Calculated properties

CsErZnTe₃ [Cmcm]; HSE06, corrected for spin-orbit coupling; formation energy -1.28 eV atom⁻¹
L12 PdAu₃ [Pm3̄m]; revTPSS; formation energy -0.07 eV atom⁻¹ [experiment: PdAu3 (alloy, Fm-3m): formation enthalpy = -32 kJ/mol (298 K, direct reaction calorimetry)]
Sc₃CrO₆ [R3̄]; revPBE+D3; formation energy -3.13 eV atom⁻¹
monoclinic cesium dihydrogen phosphate [P2₁/m]; r2SCAN+rVV10; formation energy -2.00 eV atom⁻¹ [experiment: formation enthalpy = -374 kcal/mol (298 K)]